Simulation summary

## Pt3NiAl4 (R3, no. 146)
TPSS results
average DOS within approximately ±0.2 eV of the Fermi level: 0.198 states/eV per atom

## WGeTi (C2/m)
r2SCAN meta-GGA results
average DOS within approximately ±0.2 eV of the Fermi level: 0.357 states/eV per atom

## Cs2AuTlI6 (P4/mmm, no. 123), at 2 GPa
DFT-LDA results
remark: doubtful
average DOS within approximately ±0.2 eV of the Fermi level: 0.213 states/eV per atom

## Mg2PtPb (P6_3/mmc, no. 194), at 0.5 GPa
WC results
average DOS within approximately ±0.2 eV of the Fermi level: 0.201 states/eV per atom

## PdNiGeSi (P4mm), -1.6% biaxial strain in the (100) plane
r2SCAN meta-GGA results
average DOS within approximately ±0.2 eV of the Fermi level: 0.267 states/eV per atom

## HfN (P63/mmc), -1% biaxial strain in the (0001) plane
DFT (PBE) results
average DOS within approximately ±0.2 eV of the Fermi level: 0.269 states/eV per atom
total energy per atom referenced to zero strain: 4.716 meV atom⁻¹
average in-plane stress (tensile positive): -6.362 GPa

## TaTiSi2 (Cmmm, no. 65), on the lattice of ZrTiSi2
r2SCAN meta-GGA results
average DOS within approximately ±0.2 eV of the Fermi level: 0.506 states/eV per atom

## hexagonal FeTe (P6_3/mmc, no. 194)
rev-vdW-DF2 results
average DOS within approximately ±0.2 eV of the Fermi level: 0.914 states/eV per atom
mean Fermi velocity ⟨v_F⟩: 3.046 10⁵ m/s
electron spin polarization in an energy window around E_F: -22.38 %
largest local magnetic moment (spin contribution): 1.682 μ_B
experimental value: FeTe (P4/nmm): ordered moment = 2 μB (for Fe, approximate value, slight excess Fe, neutron diffraction)

## Ti2NbN3 (I4/mmm, no. 139), +2.25% biaxial strain in the (001) plane, other dimensions held
optB88-vdW results
average DOS within approximately ±0.2 eV of the Fermi level: 0.478 states/eV per atom

## FeO (Fm-3m), +2.4% biaxial strain in the (111) plane, other dimensions held
WC results
average DOS within approximately ±0.2 eV of the Fermi level: 0.666 states/eV per atom
mean Fermi velocity ⟨v_F⟩: 2.929 10⁵ m/s
electron spin polarization in an energy window around E_F: -98.61 %
largest local magnetic moment (spin contribution): 3.579 μ_B
experimental value: FeO (Fm-3m): ordered moment = 4.03 μB (for Fe, for the composition Fe₀.₉₉O, at 8 K, by neutron diffraction, on a powder)

## NdFeAuSi3 (P-6m2)
DFT (PBE) results
remark: doubtful: the average over energy may be far from the value at the Fermi level itself, and can even change the other way
average DOS within approximately ±0.2 eV of the Fermi level: 1.347 states/eV per atom

## TaN (P-6m2, no. 187)
DFT (PBE) results
average DOS within approximately ±0.2 eV of the Fermi level: 0.035 states/eV per atom
E − E(P-62m): 27.08 meV atom⁻¹

## MgBi (P-6m2, no. 187), -2% biaxial strain in the (0001) plane
DFT-LDA results
average DOS within approximately ±0.2 eV of the Fermi level: 0.502 states/eV per atom
mean Fermi velocity ⟨v_F⟩: 10.77 10⁵ m/s
average in-plane stress (tensile positive): -0.947 GPa

## VTiCN (P4/mmm, no. 123), +3.6% shear strain between [001] and [110]
DFT-LDA results
average DOS within approximately ±0.2 eV of the Fermi level: 0.513 states/eV per atom
mean Fermi velocity ⟨v_F⟩: 5.000 10⁵ m/s
total energy per atom referenced to zero strain: 7.613 meV atom⁻¹
shear stress: 7.614 GPa

## GeGa2Te4, sheet
LDA (VWN) results
average DOS within approximately ±0.2 eV of the Fermi level: 0.294 states/eV per atom

## rutile-type IrO2, -3% uniaxial strain along [110]
DFT (PBEsol) results
average DOS within approximately ±0.2 eV of the Fermi level: 0.458 states/eV per atom
total energy per atom referenced to zero strain: 15.29 meV atom⁻¹
uniaxial stress (tension positive): -15.88 GPa

## NiCuAl2 (P4/mmm, no. 123), +2% uniaxial strain along [001]
DFT (PBEsol) results
average DOS within approximately ±0.2 eV of the Fermi level: 0.224 states/eV per atom
mean Fermi velocity ⟨v_F⟩: 9.173 10⁵ m/s
total energy per atom referenced to zero strain: 0.878 meV atom⁻¹
uniaxial stress (tension positive): 1.347 GPa

## HfTaGeO6 (Imm2, no. 44), at 15 GPa
DFT (PBEsol) results
average DOS within approximately ±0.2 eV of the Fermi level: 0.094 states/eV per atom

## Fe2RuPd2Ni3 (Pmm2, no. 25), +1.5% biaxial strain in the (010) plane, other dimensions held
DFT (PBE) results
average DOS within approximately ±0.2 eV of the Fermi level: 1.046 states/eV per atom
electron spin polarization in an energy window around E_F: -17.82 %
largest local magnetic moment (spin contribution): 3.094 μ_B
total energy per atom referenced to zero strain: 6.400 meV atom⁻¹
average in-plane stress (tensile positive): 5.603 GPa

## ZnTiPt2 (Fm-3m, no. 225)
r2SCAN+SOC results
average DOS within approximately ±0.2 eV of the Fermi level: 0.629 states/eV per atom
mean Fermi velocity ⟨v_F⟩: 4.626 10⁵ m/s

## ordered Sn0.25Si0.75 (P2_1/m, no. 11)
r2SCAN meta-GGA results
average DOS within approximately ±0.2 eV of the Fermi level: 0.137 states/eV per atom

## MoZrTiN3 (P3m1)
PW91 results
average DOS within approximately ±0.2 eV of the Fermi level: 0.494 states/eV per atom

## ordered NiGe0.5Si0.5 (P2_1/m, no. 11)
DFT-LDA results
average DOS within approximately ±0.2 eV of the Fermi level: 0.292 states/eV per atom

## CuZnS2 (Pmc2_1, no. 26)
rSCAN results
average DOS within approximately ±0.2 eV of the Fermi level: 0.665 states/eV per atom